Within vdW-DF, NbWSe3Te (P3m1) is found to have a V/N of 25.5 Å³/atom.
Within PET-OMat-S+D3(BJ) (machine-learned potential), CuPt-ordered Ga2PAs (R3m) is found to have a minimum optical phonon frequency ω_min at the Γ point (imaginary modes negative) of 62.57 cm^-1.
Within PBE+U, Eu2ZnP2 (Cmc21) is found to have a length of lattice vector a of 4.184 Å, a b-axis length of 15.96 Å and a c-axis length of 7.374 Å. In experiments on Eu2ZnP2 (Cmc21), a = 4.178, b = 15.925, c = 7.301 Å (200 K, diffraction, on the paper's own axes).
Within PBE, YRe2SiC (Cmcm) (+3.6% [010]/[001] shear strain) is found to have an average DOS within approximately ±0.2 eV of the Fermi level of 0.408 states/eV per atom.
Within PBEsol, YFe2 (P63/mmc) (FM state) is found to have a length of lattice vector a of 5.060 Å, a c-axis length of 8.217 Å, a density ρ of 7.313 g cm⁻³ and an average nearest-neighbor distance of 2.655 Å.
GePb2C2 (R3m) (at 1.5 GPa) was studied in rVV10, where its length of lattice vector a equals 3.852 Å, its c-axis length equals 50.91 Å, its density ρ equals 7.782 g cm⁻³, its average nearest-neighbor distance equals 2.104 Å, its shortest Ge–neighbor distance in the first coordination shell equals 1.968 Å and its maximum first-shell bond length around germanium equals 2.462 Å.
Within PET-OMat-S+D3(BJ) (machine-learned potential), CuPt-ordered GaAlAs2 (R3m) (ε_[0001] = +0.75%, uniaxial) (remark: without LO-TO splitting) is found to have a maximum zone-center phonon frequency (no LO-TO splitting) of 359 cm^-1.
HgPbSeTe (R3m) was studied in PBEsol (remark: doubtful: the gap is so narrow that the bands may be crossed or inverted), where its calculated band gap equals 0.07 eV.
Within HSE06, Cs2CrS2 (Ibam) is found to have a largest local magnetic moment (spin contribution) of 3.623 μ_B.
Within PBE, MnCuAlSn (P4mm) is found to have a calculated band gap of 0.00 eV.
Within PBEsol, Zn6SSe5 (P3m1) is found to have a formation energy of -0.68 eV atom⁻¹.
Within PBE+D3(BJ), SnTiSe4 (P-3m1) is found to have a bulk modulus B of 38 GPa.
Within PET-OMat-S (machine-learned potential), Sc3SnGe (Pm-3m) is found to have a formation energy of -0.41 eV atom⁻¹.
Within vdW-DF, In3GaTe4 (I422) (+0.75% (001) biaxial strain) is found to have an E_strain of 0.887 meV per atom and a half-trace of the in-plane stress tensor (compression negative) of 0.275 GPa.
AgCuSn (I4/mmm) (ε_[110] = -2.4%, uniaxial) was studied in PBE, where its V/N equals 18.9 Å³/atom.
PtPdSi2 (Pmc21) (+4.5% [010]/[100] shear strain) was studied in WC, where its average DOS within approximately ±0.2 eV of the Fermi level equals 0.265 states/eV per atom.